Compound & Space group & System & Functional & Volume [Å³ per atom] & experimental value \\
\hline
ZrFe$_2$SrO$_6$ & P4/mmm & - & LDA & 10 & - \\
SnHfSr$_2$O$_6$ & Fm-3m & - & PBE & 14 & - \\
AlGa$_3$O$_6$ & R3 & biaxially strained by +3% in the (0001) plane & PBE & 10 & - \\
LuLaO$_3$ & P3m1 & biaxially strained by -0.75% in the (0001) plane & PBE+D3(BJ) & 15 & - \\
TaVN2 & P-6 & at 6 GPa & PBE & 10 & - \\
In$_4$PAsSb$_2$ & R3m & biaxially strained by +2% in the (0001) plane & PBE & 34 & - \\
Ni$_3$PtGeSi$_3$ & Pm & - & LDA & 13 & - \\
YTe & P-6m2 & biaxially strained by +2.25% in the (0001) plane & PBEsol & 29 & unstrained YTe (Fm-3m): volume = 28.30 Å³/atom (diffraction) \\
Zr$_3$GeO$_8$ & Amm2 & - & PBE & 11 & Zr3GeO8 (I-42m): volume = 10.91 Å³/atom (diffraction) \\
cubic perovskite RuBaO$_3$ & - & - & PBEsol & 13 & RuBaO3 (R-3m): volume = 13.78 Å³/atom (diffraction) \\
GaIn$_2$As$_3$ & I-4m2 & biaxially strained by -1.6% in the (001) plane & PBE & 27 & - \\
SnCdCu$_2$O$_4$ & P-3m1 & biaxially strained by +1.6% in the (11-20) plane & MACE-MPA-0 (machine-learned potential) & 15 & - \\
W$_7$Ta & Cmmm & - & GFN1-xTB (tight binding) & 17 & - \\
HgCd$_5$Te$_6$ & P3m1 & - & PET-OMat-S (machine-learned potential) & 36 & - \\
SnGeSi$_{10}$ & Cm & biaxially strained by -1% in the (100) plane & PBE & 21 & - \\
MoSiC$_2$ & P3m1 & - & PBE & 12 & - \\
GaAlB$_2$N$_4$ & Amm2 & +2% [001] uniaxial strain & MACE-MPA-0 (machine-learned potential) & 8 & - \\
AlN & Fm-3m & - & LDA & 8 & AlN (P63mc): volume = 10.43 Å³/atom (diffraction) \\
defect chalcopyrite Ga$_2$CdSe$_4$ & - & biaxially strained by +3% in the (001) plane & r2SCAN & 27 & unstrained Ga2CdSe4 (I-4): volume = 25.28 Å³/atom (diffraction) \\
Pd & I4/mmm & - & r2SCAN & 15 & Pd (Fm-3m): volume = 14.71 Å³/atom (diffraction) \\
Si$_7$C$_6$Ge & R3m & at p = 1 GPa & GFN1-xTB (tight binding) & 13 & - \\
Mo$_3$NbTe$_8$ & P-6m2 & - & rev-vdW-DF2 & 26 & - \\
cubic Rb$_2$KInF$_6$ & - & +3.6% (001) biaxial strain & SevenNet-l3i5 (machine-learned potential) & 21 & unstrained Rb2KInF6 (Fm-3m): volume = 18.78 Å³/atom (298 K, diffraction) \\
SnGeC$_{12}$ & R3m & - & PBEsol & 8 & - \\